Calculated properties

## tetragonal BiTaO<sub>4</sub> [I4<sub>1</sub>/a, No. 88]
AM05 results
calculated band gap: 3.29 eV
observed: BiTaO4 (phase not stated): band gap 2.7 eV

## rhombohedral Ga<sub>3</sub>Al<sub>2</sub>AsSb<sub>4</sub> [R3m, No. 160], uniaxially strained by -2.4% along [0001]
PET-MAD-S 1.6 (machine-learned potential) results
volume: 27.6 Å³/atom

## tetragonal KLiMgSe<sub>2</sub> [I-4m2, No. 119]
HSE06 results
formation energy: -1.41 eV/atom

## rhombohedral BaSr<sub>2</sub>Sc<sub>3</sub>Sn<sub>3</sub>H<sub>3</sub> [R32, No. 155]
r2SCAN results
density: 4.593 g/cm³
mean distance to the nearest neighbour: 2.573 Å
lattice constant a: 8.560 Å
lattice constant c: 13.79 Å
mean distance from the Sc site to its first shell of neighbours: 2.298 Å

## NbRh [P4/mmm], -0.8% biaxial strain in the (100) plane
LDA results
volume: 15.0 Å³/atom
observed: unstrained NbRh (P4/mmm): volume 15.38 Å³/atom (diffraction)

## tetragonal Fe<sub>2</sub>RuGa<sub>3</sub> [P4/mmm, No. 123]
SevenNet-l3i5 (machine-learned potential) results
elastic constant C44: 54.28 GPa
Poisson's ratio (Hill average): 0.373
longitudinal speed of sound in a polycrystal: 4.870 km/s
transverse speed of sound in a polycrystal: 2.191 km/s
elastic Debye temperature: 315.4 K

## tetragonal Mg<sub>2</sub>CdZnO<sub>4</sub> [P4mm, No. 99], -1.5% (001) biaxial strain
PBEsol results
energy relative to the unstrained cell: 2.789 meV/atom
mean in-plane stress, positive in tension: -2.300 GPa

## RaB2H6 [R3m]
r2SCAN results
hole mass (harmonic mean over directions): 1.239 m_e

## monoclinic Ba<sub>3</sub>Mg<sub>2</sub>CdO<sub>6</sub> [C2, No. 5]
WC results
remark: doubtful
hole mass (harmonic mean over directions): 3.285 m_e

## triclinic HfScAu<sub>8</sub>Zn<sub>2</sub> [P-1, No. 2]
r2SCAN results
longest distance from Zn to its first shell of neighbours: 3.340 Å

## monoclinic Ag<sub>3</sub>PdNi [P2/m, No. 10]
SevenNet-0 (machine-learned potential) results
shear modulus (Hill average): 29.16 GPa
Young's modulus (Hill average): 81.21 GPa
highest zone-centre vibration of the computed cell: 217.4 cm⁻¹
energy of mixing from Pd4Ni and Ag4Ni in the R-3m structure: -25.22 meV/atom
Poisson's ratio (Hill average): 0.393
longitudinal speed of sound in a polycrystal: 4.024 km/s

## NiAs-type BaO
r2SCAN+D3(BJ) results
calculated band gap: 2.80 eV
observed: BaO (rocksalt, Fm-3m): band gap 4.0 eV

## tetragonal TiPtAuCu [I-4m2, No. 119]
PBEsol results
remark: doubtful
resistivity from phonons at 300 K (in the basal plane): 47.99 μΩ cm
resistivity from phonons at 300 K (along c): 84.23 μΩ cm
electron-phonon coupling constant λ: 0.208
electrons' mean free path at 300 K: 10.72 nm

## tetragonal TaRhAuMn [I-4m2, No. 119]
HSE06 results
bulk modulus: 185 GPa

## rhombohedral Y<sub>4</sub>AuZn<sub>2</sub>Al [R-3m, No. 166]
vdW-DF-C09 results
density of states within about 0.2 eV of the Fermi level: 0.750 states/eV per atom

## YCo2Ge2 [I4/mmm], +1.5% biaxial strain in the (001) plane
HSE06 results
volume: 15.7 Å³/atom